Crystal  Space group  Case  Method  Remark  Result  measured
Cd$_7$S$_4$TeSe$_2$  Cm  -  HSE  without LO-TO splitting  highest optical phonon frequency at Γ 285 1/cm  -
ordered ScAl$_{0.5}$Ga$_{0.5}$  P4/mmm  cell parameters taken from Sc$_2$ZnGa  r²SCAN  -  computed E$_g$ 0.00 eV  -
MgZnO2  P-6m2  -  HSE12  -  computed E$_g$ 3.45 eV  Mg0.5Zn0.5O (alloy): band gap 4.5 eV (film, metastable solid solution)
wurtzite GaN  P6$_3$mc  -  r²SCAN  -  K$_0$ 194 GPa  bulk modulus 210 GPa (isotropic average of measured elastic constants)
GaInSb$_2$Se$_2$Te$_4$  Pm  -  BEEF-vdW  -  density of states N(E) averaged over approximately E$_F$ ± 0.2 eV 0.141 states/eV per atom  -
cubic HgTe  F$\bar{4}$3m  uniaxially strained by +1% along [111]  Stillinger-Weber (force field)  -  V/N 33.8 Å^3/atom  unstrained HgTe (F-43m): volume 33.50 Å³/atom (diffraction)
LaY  P$\bar{6}$m2  -  GGA-PBEsol  -  elastic stiffness constant C$_{13}$ 23.89 GPa; elastic stiffness constant C$_{33}$ 59.82 GPa; elastic stiffness constant C$_{44}$ 16.03 GPa; directionally averaged bare plasma frequency 3.959 eV; basal-plane Drude plasma energy ħω_p 3.950 eV; ħω_p,c 3.979 eV  -
Ga$_4$Ge$_4$Te$_3$S  Pm  -  rVV10  -  mean nearest-neighbour (NN) distance of tellurium for a coordination number of 3 2.708 angstrom; mean nearest-neighbour (NN) distance of sulfur for a coordination number of 3 2.464 angstrom  -
PbCd$_2$S$_2$Te  P3m1  -  r²SCAN  -  theoretical density 5.410 g/cm3; mean distance to the closest neighbouring atom 2.650 angstrom; lattice constant a 4.403 angstrom; c lattice constant 11.40 angstrom; Pb-site bond length averaged over the 4 nearest neighbours 2.932 angstrom  -
BaMg2AgIn  I4mm  -  GGA-PBEsol  -  (ρλ)_ab 11.15 10⁻¹⁶ Ω m²; c-axis resistivity–mean free path product 17.77 10⁻¹⁶ Ω m²; polycrystalline Poisson's ratio ν (Hill average) 0.360; v$_L$ (polycrystal) 3.314 km/s; S-wave velocity of the polycrystalline material 1.548 km/s; Debye characteristic temperature from elastic data 172.1 K  -
Hf2CS  R3m  -  LDA  -  density of states N(E) averaged over approximately E$_F$ ± 0.2 eV 0.103 states/eV per atom; total-energy difference E − E_P63/mmc 23.15 meV per atom; directionally averaged bare plasma frequency 1.581 eV; basal-plane Drude plasma energy ħω_p 1.711 eV; directionally averaged resistivity–mean free path product 90.00 10⁻¹⁶ Ω m²; (ρλ)_ab 77.64 10⁻¹⁶ Ω m²  -
NbNaO$_3$  R3m  -  r2SCAN+D3(BJ)-ATM  -  ε(0) 60.4  NbNaO3 (perovskite, Pbcm): static permittivity 350
trigonal BaSi$_2$  P$\bar{3}$m1  (11$\bar{2}$0)-plane biaxial strain: -2.25%, cell clamped out of plane  PBEsol+SOC  -  computed E$_g$ 0.00 eV  unstrained BaSi2 (Pnma): band gap 1.3 eV
SnLi$_2$GeSe$_3$S  Cm  -  SevenNet-l3i5 (machine-learned potential)  -  formation energy -0.71 eV/atom  -
In6GaAlSb8  R3m  -  PET-OMAD-S (machine-learned potential)  -  V/N 33.1 Å^3/atom  -
KNa3H2O2Cl2  Pm  -  r²SCAN  -  formation energy -1.69 eV/atom  -
LuVS4  C2/c  -  SevenNet-0 (machine-learned potential)  -  K$_0$ 73 GPa  -
ScAg5Si  P4/mmm  on the lattice of ScPt5Si  MS-PBEl  -  density of states N(E) averaged over approximately E$_F$ ± 0.2 eV 0.493 states/eV per atom  -
Cu$_2$GeSeTe$_2$  Cmc2$_1$  -  PET-OMat-S (machine-learned potential)  -  formation energy -0.13 eV/atom  -
ordered Mg$_{0.25}$Zn$_{0.75}$S  P$\bar{4}$3m  -  M06-HF  -  computed direct gap E$_g$,dir 8.440 eV  Mg0.25Zn0.75S (alloy, P63mc): band gap 3.95 eV (film, 300 K, optical transmission)
Ga$_2$AgCuBr$_8$  C2  -  LDA  -  computed E$_g$ 1.55 eV  -
Sc$_3$As$_2$S  Immm  (100)-plane biaxial strain: -3%, cell clamped out of plane  PET-MAD-S 1.6 (machine-learned potential)  without LO-TO splitting  highest optical phonon frequency at Γ 312 1/cm  -
Zn$_2$RhGd$_3$  P4/mmm  -  r²SCAN  -  elastic stiffness constant C$_{13}$ 57.46 GPa; elastic stiffness constant C$_{33}$ 92.52 GPa; elastic stiffness constant C$_{44}$ 27.98 GPa; largest on-site spin moment 7.360 μB; polycrystalline Poisson's ratio ν (Hill average) 0.329; v$_L$ (polycrystal) 3.547 km/s  -
ZnSc$_3$O  P6$_3$/m  -  revTPSS  -  density of states N(E) averaged over approximately E$_F$ ± 0.2 eV 1.044 states/eV per atom  -
Al$_2$CaSb$_2$  R$\bar{3}$m  -  GGA-PBEsol  -  K$_0$ 48 GPa  -
CdPbSrO$_2$Br$_2$  Cm  cell parameters taken from BaPbCdO$_2$Br$_2$  HSE  -  lowest zone-centre optic mode frequency (negative when imaginary) 35.38 1/cm  -
Cd4SnSe5  I4/mmm  -2% uniaxial strain along [110]  GGA-PBEsol  -  V/N 22.8 Å^3/atom  -
CdO  P3m1  -  HSE  -  V/N 16.3 Å^3/atom  CdO (Fm-3m): volume 12.94 Å³/atom (diffraction)
ZnRh$_3$Ca$_2$  R$\bar{3}$m  -  PET-MAD-S 1.6 (machine-learned potential)  without LO-TO splitting  highest optical phonon frequency at Γ 258 1/cm  -
Hg$_2$Li$_2$PSb  R3m  -  HSE  -  density of states N(E) averaged over approximately E$_F$ ± 0.2 eV 0.035 states/eV per atom  -
Ba$_3$Se$_2$Te  P$\bar{3}$m1  -  LDA  -  reciprocal of the direction-averaged inverse hole effective mass 0.431 mₑ; Hill-averaged shear modulus G$_H$ 22.62 GPa; polycrystalline Young's modulus (Hill) 57.25 GPa; elastic stiffness constant C$_{11}$ 69.04 GPa; elastic stiffness constant C$_{12}$ 21.65 GPa  -
HfMoS3Te  P3m1  -  GGA-PBEsol  doubtful: it includes the strain energy of another functional's geometry  formation energy -0.92 eV/atom  -